Simulation summary

LaYPt2 (space group Amm2), -0.8% biaxial strain in the (001) plane
functional: MACE-MPA-0 (machine-learned potential)
volume: 23.9 Å³/atom

SnS<sub>2</sub> (space group R-3m), +3% strain applied along the [1-100] axis
functional: r2SCAN+rVV10
calculated smallest direct gap: 1.932 eV
expt.: unstrained SnS2 (CdI2 type (C6), P-3m1): smallest direct gap 2.88 eV (direct transition, optical absorption)

Rb<sub>4</sub>CdP<sub>2</sub> (space group R-3m)
functional: HSEsol
lowest optical phonon at the zone centre (negative if imaginary): 38.88 cm⁻¹

HfCuAl (space group Immm)
functional: GGA-PBEsol
density of states within about 0.2 eV of the Fermi level: 0.701 states/eV per atom
Drude plasma energy (mean over directions): 4.367 eV
resistivity times mean free path, ρλ (mean over directions): 11.08 10⁻¹⁶ Ω m²

Hf<sub>3</sub>VAl<sub>2</sub>C<sub>2</sub> (space group P3m1)
functional: WC
remark: doubtful: the average over energy may be far from the value at the Fermi level itself, and can even change the other way
density of states within about 0.2 eV of the Fermi level: 0.463 states/eV per atom

Gd3Cu2AgO6 (space group C2/m)
functional: r²SCAN
shear modulus (Hill average): 30.78 GPa
Young's modulus (Hill average): 84.99 GPa
highest zone-centre vibration of the computed cell: 645.8 cm⁻¹
largest spin moment on one atom: 6.909 μB
energy of mixing from GdCuO2 and GdAgO2 in the R-3m structure: 12.61 meV/atom
Poisson's ratio (Hill average): 0.381

BaLa2ZnO5 (space group I4/mcm)
functional: HSE06+BSE
remark: doubtful
binding energy of the lowest direct exciton: 0.463 eV
refractive index at 589 nm with excitons: 2.150

wurtzite InP, shear strain of +4.5% between the [11-20] and [0001] directions
functional: HSE06
calculated smallest direct gap: 1.339 eV
energy relative to the unstrained cell: 4.782 meV/atom
shear stress: 1.323 GPa
expt.: InP (P63mc): band gap 1.42 eV (nanostructure, 300 K, photoluminescence)

Zn<sub>6</sub>HgS<sub>6</sub>Se (space group R3m)
functional: Stillinger-Weber (force field)
elastic constant C44: 22.39 GPa
Poisson's ratio (Hill average): 0.357
longitudinal speed of sound in a polycrystal: 4.853 km/s
transverse speed of sound in a polycrystal: 2.288 km/s
elastic Debye temperature: 278.2 K

TiS (space group P6<sub>3</sub>/mmc)
functional: r2SCAN+rVV10
volume: 14.7 Å³/atom
expt.: volume 15.18 Å³/atom (diffraction)

AlLiO$_{8}$Se$_{2}$ (space group C2/m)
functional: GGA-PBEsol
static dielectric constant: 11.3

CaPS<sub>3</sub> (space group R-3)
functional: HSE06+D3
calculated band gap: 3.90 eV

Cu<sub>2</sub>ZnCdV<sub>2</sub>O<sub>8</sub> (space group C2/m), (001)-plane biaxial strain: +1.5%
functional: PET-OMat-S (machine-learned potential)
volume: 12.5 Å³/atom

SrPt<sub>3</sub>Cu<sub>2</sub> (space group P6/mmm)
functional: r²SCAN
phonon-limited resistivity at 300 K: 19.9 μΩ cm

Sr<sub>4</sub>Mn<sub>4</sub>Sn<sub>3</sub>Ge (space group I4mm)
functional: HSE06
remark: not the ground state
density of states within about 0.4 eV of the Fermi level: 0.266 states/eV per atom
spin polarisation near the Fermi level: -33.43 %
largest spin moment on one atom: 4.579 μB

Rb<sub>3</sub>AuI<sub>2</sub> (space group I4/mmm)
functional: HSE06
calculated band gap: 3.53 eV

ilmenite-type ZnTiO3 (space group R-3)
functional: r2SCAN+rVV10
calculated smallest direct gap: 3.498 eV
expt.: band gap 3.06 eV

V<sub>2</sub>MoO<sub>8</sub> (space group Cmm2), -0.75% strain applied along the [010] axis
functional: GGA-PBEsol
energy relative to the unstrained cell: 0.530 meV/atom
uniaxial stress, positive in tension: -1.725 GPa

LaMnCoP<sub>2</sub> (space group I-4m2), lattice parameters set to SrMnCoP<sub>2</sub> values
functional: r²SCAN
density of states within about 0.2 eV of the Fermi level: 0.749 states/eV per atom

Pd<sub>7</sub>Cd (space group Fm-3m)
functional: GFN1-xTB (tight binding)
remark: without LO-TO splitting
highest zone-center phonon frequency: 190 cm-1

KAcPb<sub>2</sub>Se<sub>4</sub> (space group I4/mmm)
functional: r²SCAN
calculated band gap: 1.36 eV

V<sub>3</sub>Ir<sub>5</sub> (space group Amm2)
functional: BLYP
remark: doubtful: it includes the strain energy of another functional's geometry
formation energy: -0.44 eV/atom

Mo<sub>3</sub>Ru<sub>5</sub> (space group P-6m2)
functional: PET-OMAD-S (machine-learned potential)
bulk modulus: 296 GPa

AgPO<sub>3</sub> (space group C2/m)
functional: LDA
remark: doubtful
hole mass (harmonic mean over directions): 1.093 m_e